DFT results

PBEsol gives rutile-type BeF2 in P42/mnm (remark: doubtful: it includes the strain energy of another functional's geometry) a total-energy difference E − E_P3121 of 247.4 meV atom⁻¹.

PBEsol gives chalcopyrite ZnGeP2 in I-42d a cell parameter a of 5.426 Å, a lattice parameter c of 10.71 Å, a ρ of 4.213 g/cm³ and an average nearest-neighbor distance of 2.336 Å. Measurements on ZnGeP2 (I-42d) find a = 5.465, c = 10.771 Å (chalcopyrite) and a density of 4.04 g/cm³ (chalcopyrite, 298 K).

LDA predicts that NiSi in Pmmn (-0.75% uniaxial strain along [100]) (remark: without LO-TO splitting) has a highest optical phonon frequency at Γ of 429 1/cm. Measurements on NiSi (Pnma) find a highest zone-centre phonon of 398 cm⁻¹ (film, Raman scattering at room temperature).

rev-vdW-DF2 predicts that chalcopyrite AgAlTe2 ((001) biaxial strain, ε = +1.6%) has an electron effective mass m* of 0.10 m₀.

MS2 predicts that CsCl-type CsI in Pm-3m has a mh* (harmonic average over directions) of 1.043 m₀.

PET-OMAD-S (machine-learned potential) predicts that ordered Ge0.75Si0.25 in P3m1, #156 (+1.2% [1-100] uniaxial strain) has a mean atomic volume of 22 Å³ per atom.

BLYP+D3(BJ) predicts that Ga5AlN6 in Cm, #8 (under 5 GPa) has a mean atomic volume of 11 Å³ per atom.

PBE predicts that ordered Hf0.5Ti0.5O2 in P-4m2, #115 has a lowest optical-branch frequency at the BZ center (negative for an imaginary mode) of -133.6 1/cm, an average high-frequency dielectric constant of 6.624, a long-wavelength refractive index n∞ averaged over polarisation directions of 2.574 and a birefringence Δn (ne − no) of -0.328. In the lab, Hf0.5Ti0.5O2 (orthorhombic, Pbcn) shows a refractive index of 2.08 (film, at 550 nm, as deposited, XPS Hf:Ti 0.48:0.52).

PBE gives Co2SiO4 in Fd-3m a density of electronic states g(E) within roughly 0.4 eV on either side of the Fermi level of 0.596 states/eV per atom, an electron spin polarization in an energy window around EF of -97.96 % and a max. atomic spin moment ms of 2.593 Bohr magnetons. Measurements on Co2SiO4 (olivine, Pnma) find an ordered moment of 3.3 μB (for Co, neutron diffraction).

r²SCAN gives Si in Ia-3, #206 a cell parameter a of 6.643 Å, a ρ of 2.545 g/cm³ and an average nearest-neighbor distance of 2.318 Å. Experiment gives it a = 6.636 Å (powder) and a density of 2.559 g/cm³ (Si-III (gamma), cubic, metastable, after pressure release).

WC gives MnSnO3 in R3c (remark: doubtful: it includes the strain energy of another functional's geometry) a heat of formation of -1.5 eV/atom.

PBEsol predicts that ordered Cd0.5Zn0.5SnO3 in R3, #146 ((0001) biaxial strain, ε = +1%) has a cell parameter a of 5.469 Å, a lattice parameter c of 14.27 Å, a ρ of 6.890 g/cm³, an average nearest-neighbor distance of 2.074 Å, a smallest first-neighbour distance of oxygen of 2.053 Å and a longest O–neighbour distance in the first coordination sphere of 2.307 Å.

PBEsol predicts that ordered Ta1.5Nb0.5O5 in Pmm2, #25 (+1.5% biaxial strain parallel to (001), zero out-of-plane strain) has an electron effective mass m* of 0.57 m₀.

SevenNet-l3i5+D3(BJ) (machine-learned potential) predicts that Ag2CdGeSe4 in I-42m, #121 has a bulk elastic modulus of 52 GPa.

HSEsol predicts that LaAgTa2O7 in I-4m2 (-1% uniaxial strain along [110]) has a calculated minimum direct band gap of 2.668 eV.

r²SCAN gives InBSF4 in F-43m, #216 (remark: without LO-TO splitting) a highest optical phonon frequency at Γ of 1041 1/cm.

PBEsol gives ordered Sn0.4Ge0.6S0.4Te0.6 in Cm, #8 (-2.4% uniaxial deformation along [010], cell otherwise fixed) a strain energy per atom of 4.933 meV atom⁻¹ and a uniaxial stress (tension positive) of -2.538 GPa.

PBE predicts that LuGa3O6 in Cm, #8 has a mean atomic volume of 13 Å³ per atom.

PBE gives Cd6ZnS7 in Cm, #8 a mh* (harmonic average over directions) of 0.312 m₀.

PBEsol predicts that ScInGa2O6 in P-3m1, #164 has an electron effective mass m* of 0.28 m₀.

PBE predicts that ordered ZnS0.5Se0.5 in P-4m2, #115 (+2.4% biaxial strain parallel to (110), zero out-of-plane strain) (remark: without LO-TO splitting) has a highest optical phonon frequency at Γ of 254 1/cm.

PET-OMAD-S+D3(BJ) (machine-learned potential) predicts that cubic InP in F-43m, #216 has a bulk elastic modulus of 71 GPa. Measurements on it find a bulk modulus of 72 GPa (zincblende).

PBE predicts that BaSr2Ti3O9 in P-3m1 (+2% biaxial strain in the (0001) plane) has an out-of-plane strain normal to (0001) of -1.089 %.

RPBE gives MnPtNi2 in Cmmm, #65 (remark: not the ground state) a density of electronic states g(E) within roughly 0.2 eV on either side of the Fermi level of 0.817 states/eV per atom, a ⟨vF⟩ of 3.485 10⁵ m/s, an electron spin polarization in an energy window around EF of -9.11 % and a max. atomic spin moment ms of 3.475 Bohr magnetons.

HSE06@PBE gives Lu2CdS4 thiospinel ((001) biaxial strain, ε = +1.6%) a calculated bandgap energy of 2.1 eV. Measurements on unstrained Lu2CdS4 (Fd-3m) find a band gap of 2.5 eV (powder, 300 K, optical).

r²SCAN predicts that SrAl2TiO6 in R32, #155 (under 7.5 GPa) (remark: doubtful) has an electron effective mass m* of 2.26 m₀.

PBEsol gives Ti2TaVS8 in Cmm2, #35 a calculated bandgap energy of 0.0 eV.

LDA predicts that SnMgO2 in P4mm, #99 has a heat of formation of -1.8 eV/atom.

PET-OMat-S (machine-learned potential) gives CdCu3S4 in P3m1, #156 a G_Hill of 14.34 GPa, a polycrystalline Young's modulus (Hill) of 40.33 GPa, an elastic modulus C11 of 90.60 GPa, an elastic modulus C12 of 62.69 GPa, an elastic modulus C13 of 54.62 GPa and an elastic modulus C33 of 122.5 GPa.

B3PW91 predicts that AlNbTe4 in I222, #23 (shear strain of +2.25% between the [010] and [001] directions) has a calculated bandgap energy of 1.4 eV.

EAM (force field) gives Cu4Al3 in C2/m, #12 ((001) biaxial strain, ε = +1%) a mean atomic volume of 13 Å³ per atom.

PBE0 predicts that ScTaO4 in P-4m2, #115 has a calculated minimum direct band gap of 5.116 eV.